Calculated properties

Compound, Symmetry, Functional, Remark, Result, observed
Lu2YC, R-3m, r2SCAN+D4, the magnetic order is undecided, largest atomic magnetic moment 0.42 μB; spontaneous magnetization 0.09 T; magnitude of the spin polarization at the Fermi level 10 %; energy advantage of parallel spin alignment over the best alternative arrangement 0.0 meV per magnetic atom, -
nickel oxide, I4/m, r2SCAN+U, -, largest atomic magnetic moment 1.58 μB; spontaneous magnetization 0.00 T; energy advantage of parallel spin alignment over the best alternative arrangement -68 meV per magnetic atom, "NiO (rock salt, Fm-3m): ordered moment 2 μB (for Ni)"
Hg₃Cd₈MoAsTe₈Se₃, P1, r2SCAN+rVV10, -, largest atomic magnetic moment 1.83 μB; spontaneous magnetization 0.00 T; energy advantage of parallel spin alignment over the best alternative arrangement -1 meV per magnetic atom, -
LuY4Co4Al3, Pm, r2SCAN, -, largest atomic magnetic moment 1.38 μB; spontaneous magnetization 0.01 T; magnitude of the spin polarization at the Fermi level 5 %, -
La₄Ni₁₃ intermetallic, R-3m, r2SCAN, the magnetic order is undecided, largest atomic magnetic moment 0.46 μB; spontaneous magnetization 0.00 T; magnitude of the spin polarization at the Fermi level 0.00 %; energy advantage of parallel spin alignment over the best alternative arrangement 0.0 meV per magnetic atom, -
Na2Mg2NiGa4Al18Ti2O41, Cm, r2SCAN, the magnetic order is undecided, largest atomic magnetic moment 1.61 μB; spontaneous magnetization 0.00 T; energy advantage of parallel spin alignment over the best alternative arrangement -3 meV per magnetic atom, -
manganese rhodium zinc antimonide (MnRh₂ZnSb), P4/nmm, r2SCAN, the magnetic order is undecided, largest atomic magnetic moment 4.15 μB; spontaneous magnetization 0.66 T; magnitude of the spin polarization at the Fermi level 13 %; energy advantage of parallel spin alignment over the best alternative arrangement -0.9 meV per magnetic atom, -
Zr₄Mn₃Fe₃Co₂ intermetallic, R-3m, r2SCAN, -, largest atomic magnetic moment 2.94 μB; spontaneous magnetization 0.93 T; magnitude of the spin polarization at the Fermi level 0.00 %; energy advantage of parallel spin alignment over the best alternative arrangement 24 meV per magnetic atom, -
protactinium cobalt boride (Pa₃Co₂₀B₆), Fm-3m, r2SCAN, -, largest atomic magnetic moment 1.36 μB; spontaneous magnetization 0.66 T; magnitude of the spin polarization at the Fermi level 75 %, -
B2 HfCo, Pm-3m, r2SCAN, -, largest atomic magnetic moment 1.44 μB; spontaneous magnetization 0.35 T; magnitude of the spin polarization at the Fermi level 63 %; energy advantage of parallel spin alignment over the best alternative arrangement 34.1 meV per magnetic atom, -
titanium gallium germanide (Ti₄GaGe), Pmma, r2SCAN, the magnetic order is undecided, largest atomic magnetic moment 0.19 μB; spontaneous magnetization 0.06 T; magnitude of the spin polarization at the Fermi level 13 %; energy advantage of parallel spin alignment over the best alternative arrangement 2 meV per magnetic atom, -
gadolinium nickel silicide (GdNi₄Si), Cmmm, PBEsol, the magnetic order is undecided, largest atomic magnetic moment 6.90 μB; spontaneous magnetization 0.00 T; magnitude of the spin polarization at the Fermi level 0.00 %; energy advantage of parallel spin alignment over the best alternative arrangement -2 meV per magnetic atom, "saturation moment per atom 1.2 μB (powder, 5 K, magnetisation in 50 kOe)"
yttrium technetium oxide (Y₃TcO₇), C222₁, r2SCAN, -, largest atomic magnetic moment 1.03 μB; spontaneous magnetization 0.00 T; energy advantage of parallel spin alignment over the best alternative arrangement -27 meV per magnetic atom, -
MoNiBi₄ intermetallic, P2₁2₁2, r2SCAN+rVV10, -, largest atomic magnetic moment 1.71 μB; spontaneous magnetization 0.00 T; magnitude of the spin polarization at the Fermi level 0.00 %; energy advantage of parallel spin alignment over the best alternative arrangement -28 meV per magnetic atom, -
Sr₅CuO₃(O₂)₃, P2/c, r2SCAN+U+rVV10, -, largest atomic magnetic moment 0.52 μB; spontaneous magnetization 0.00 T; energy advantage of parallel spin alignment over the best alternative arrangement -170 meV per magnetic atom, -
Y₂CoIn intermetallic, P4/mmm, r2SCAN, -, largest atomic magnetic moment 1.67 μB; spontaneous magnetization 0.13 T; magnitude of the spin polarization at the Fermi level 3 %; energy advantage of parallel spin alignment over the best alternative arrangement 4.3 meV per magnetic atom, -
cobalt aluminum boride (Co₃AlB), Pm-3m, r2SCAN, the magnetic order is undecided, largest atomic magnetic moment 1.04 μB; spontaneous magnetization 0.00 T; magnitude of the spin polarization at the Fermi level 0.00 %; energy advantage of parallel spin alignment over the best alternative arrangement -4 meV per magnetic atom, -
lithium nickel aluminum oxide (Li₃Ni₂Al₃O₈), C2/m, r2SCAN+U, -, largest atomic magnetic moment 1.71 μB; spontaneous magnetization 0.00 T; energy advantage of parallel spin alignment over the best alternative arrangement -5 meV per magnetic atom, -
EuCoP, P63/mmc, r2SCAN, -, largest atomic magnetic moment 6.70 μB; spontaneous magnetization 1.18 T; magnitude of the spin polarization at the Fermi level 79 %, -
potassium cobalt aluminum arsenide (KCo₇AlAs₂₄), R3, r2SCAN, the magnetic order is undecided, largest atomic magnetic moment 0.20 μB; spontaneous magnetization 0.02 T; magnitude of the spin polarization at the Fermi level 84 %; energy advantage of parallel spin alignment over the best alternative arrangement 3 meV per magnetic atom, -
uranium tantalum carbide (UTaC₂), R-3m, r2SCAN, -, largest atomic magnetic moment 1.19 μB; spontaneous magnetization 0.00 T; magnitude of the spin polarization at the Fermi level 0.00 %; energy advantage of parallel spin alignment over the best alternative arrangement -22 meV per magnetic atom, -
Ti₂ReCoNiGa, P3m1, r2SCAN, -, largest atomic magnetic moment 1.22 μB; spontaneous magnetization 0.16 T; magnitude of the spin polarization at the Fermi level 50 %; energy advantage of parallel spin alignment over the best alternative arrangement 32 meV per magnetic atom, -
Re3MnIr4, Pmma, r2SCAN, -, largest atomic magnetic moment 3.53 μB; spontaneous magnetization 0.00 T; magnitude of the spin polarization at the Fermi level 0.00 %; energy advantage of parallel spin alignment over the best alternative arrangement -281 meV per magnetic atom, -
barium indium oxide (Ba₃InO), Pm-3m, r2SCAN, -, largest atomic magnetic moment 0.31 μB; spontaneous magnetization 0.06 T; magnitude of the spin polarization at the Fermi level 42 %; energy advantage of parallel spin alignment over the best alternative arrangement 7 meV per magnetic atom, -
Tc₃FeAl₈ intermetallic, P4/mmm, r2SCAN, -, largest atomic magnetic moment 2.14 μB; spontaneous magnetization 0.16 T; magnitude of the spin polarization at the Fermi level 46 %; energy advantage of parallel spin alignment over the best alternative arrangement 118 meV per magnetic atom, -
Al₈V₇O₂₄(BO₃)F, P1, HSE06, the magnetic order is undecided, largest atomic magnetic moment 0.73 μB; spontaneous magnetization 0.16 T; energy advantage of parallel spin alignment over the best alternative arrangement 0.0 meV per magnetic atom, -
NaPb14GdTe24, P1, r2SCANh, -, largest atomic magnetic moment 7.09 μB; spontaneous magnetization 0.06 T, -
Re5Fe2Al3Sb2, I4mm, r2SCAN, the magnetic order is undecided, largest atomic magnetic moment 2.02 μB; spontaneous magnetization 0.00 T; magnitude of the spin polarization at the Fermi level 0.00 %; energy advantage of parallel spin alignment over the best alternative arrangement -71 meV per magnetic atom, -
diiron phosphide, R-3m, r2SCAN, -, largest atomic magnetic moment 2.37 μB; spontaneous magnetization 0.00 T; magnitude of the spin polarization at the Fermi level 0.00 %; energy advantage of parallel spin alignment over the best alternative arrangement -162 meV per magnetic atom, "Fe2P (P-62m): ordered moment 0.92 μB (single crystal, for Fe, 77 K, polarized neutron diffraction at liquid-nitrogen temperature); Fe2P (hexagonal Fe2P type, P-62m): saturation moment per atom 0.9567 μB (magnetisation)"
Ni₄Cu₂₀Be₂₂PbSn, Amm2, r2SCAN, -, largest atomic magnetic moment 0.18 μB; spontaneous magnetization 0.02 T; magnitude of the spin polarization at the Fermi level 4 %, -
sigma-nickel pyrophosphate, P2₁/c, r2SCAN+U, -, largest atomic magnetic moment 1.74 μB; spontaneous magnetization 0.00 T; energy advantage of parallel spin alignment over the best alternative arrangement -3 meV per magnetic atom, -
lutetium carbide (Lu₂C), R-3m, r2SCAN+D4, the magnetic order is undecided, largest atomic magnetic moment 0.01 μB; spontaneous magnetization 0.03 T; magnitude of the spin polarization at the Fermi level 34 %, -